First-principles data

According to LDA, Sn5SiGe6 (P3m1, no. 156) ((11-20) plane strained biaxially by -1%) has a volume per atom of 25.7 Å3/atom.

According to PET-MAD-S 1.6 (machine-learned potential), ZrTi4N5 (Immm, no. 71) (under 3 GPa) has a volume per atom of 10.0 Å3/atom.

Experiment gives SiO2 (C2221) a volume of 15.08 Å³/atom (diffraction). According to MS2, orthorhombic tridymite (silicon(IV) oxide) (C2221, no. 20) has a volume per atom of 15.2 Å3/atom.

According to PET-OMat-S (machine-learned potential), ZrTaNbVC4 (R3m, no. 160) ((0001) plane strained biaxially by +1%) has a volume per atom of 11.3 Å3/atom.

According to SevenNet-0+D3(BJ) (machine-learned potential), HfZr2TiO8 (P2) (P2 order with 75% unlike pairs) has a volume per atom of 13.8 Å3/atom.

In the lab, unstrained Na2Te (Fm-3m) shows a volume of 32.42 Å³/atom (diffraction). At the SCAN level, antifluorite disodium telluride (under uniaxial strain of +2.4% in the [111] direction) (remark: doubtful: the cell may not be fully relaxed) shows a volume per atom of 32.0 Å3/atom.

According to PBE+D3(BJ), Sn4GeSe10 (P-3m1) has a volume per atom of 24.8 Å3/atom.

At the PET-OMat-S+D3(BJ) (machine-learned potential) level, Na2HCl (R-3m, no. 166) ((10-10) plane strained biaxially by +1%) shows a volume per atom of 18.1 Å3/atom.